* In4IrLa2Pd in Amm2, no. 38: SCAN electronic DOS in a window of about ±0.4 eV centered on the Fermi energy 0.556 states/eV per atom
* InAl3Sb4 in I-42m: WC theoretical band-gap energy 0.84 eV
* AsFeInN in R3m, no. 160: PBEsol enthalpy of formation 0.19 eV/atom
* Ca2Nb2O7 in Cmc21, no. 36: LDA (remark: doubtful: it includes the strain energy of another functional's geometry) enthalpy of formation -3.21 eV/atom; vs experiment: Ca2Nb2O7 (P21): formation enthalpy -3346 kJ/mol, or -3.153 eV/atom (298.15 K)